Calculations on B<sub>2</sub>Li<sub>3</sub>N<sub>4</sub>Y (space group #164) with DD-r²SCANH with spin-orbit coupling yield a computed energy band gap of 5.10 eV. Calculations on RbS<sub>7</sub>TeTm<sub>5</sub> (space group #8) with DD-r²SCANH (remark: 4f levels left out) yield a computed energy band gap of 2.13 eV. Calculations on CsSiTe2 (space group I-42m) with HSE06 yield a computed energy band gap of 2.70 eV. With r²SCAN+U, we obtain for the barium lanthanum nickel oxide BaLa<sub>15</sub>Ni<sub>8</sub>O<sub>32</sub> (space group #1) a computed energy band gap of 0.65 eV. Calculations on the calcium indium arsenide CaIn<sub>2</sub>As<sub>2</sub> (space group #166) with HSE06 yield a computed energy band gap of 0.38 eV. With r2SCAN, we obtain for La3CSb (space group P4/mbm) a computed energy band gap of 0.00 eV. Calculations on AlCd<sub>2</sub>LiS<sub>6</sub>Zn<sub>2</sub> (space group #122) with r²SCAN+rVV10 yield a computed energy band gap of 2.71 eV. With r²SCANh, we obtain for C<sub>12</sub>FrN<sub>12</sub>O<sub>11</sub>Rb<sub>11</sub>S (space group #1) a computed energy band gap of 5.55 eV. Calculations on Bi<sub>3</sub>OTe<sub>3</sub> (space group #176) with HSE06 with spin-orbit coupling yield a computed energy band gap of 0.00 eV. Calculations on Cd<sub>4</sub>Cu<sub>15</sub>Mg<sub>6</sub>O<sub>30</sub>Sb<sub>5</sub> (space group #2) with HSE06 yield a computed energy band gap of 1.83 eV. Calculations on CO<sub>6</sub>Sc<sub>6</sub> (space group #166) with r2SCAN yield a computed energy band gap of 0.00 eV. Calculations on Ag<sub>2</sub>BaGeS<sub>4</sub> (space group #23) with r2SCAN yield a computed energy band gap of 1.07 eV. When Ag2BaGeS4 (I-42m) is measured, the band gap is 2.02 eV (powder, UV-Vis-NIR diffuse reflectance). With DD-RSH-CAM with spin-orbit coupling, we obtain for AlLi<sub>4</sub>N<sub>6</sub>SiSr<sub>2</sub>Y (space group #8) a computed energy band gap of 3.83 eV. Calculations on the bismuth iron oxide BiFeO<sub>3</sub> (space group #54) with HSE06 yield a computed energy band gap of 3.41 eV. Calculations on BiCs<sub>4</sub>KO<sub>3</sub>Ta (space group #29) (NM calculation) with r²SCAN+rVV10 yield a computed energy band gap of 0.00 eV. Calculations on ClHInN (space group #31) with HSE06+D3 yield a computed energy band gap of 3.13 eV.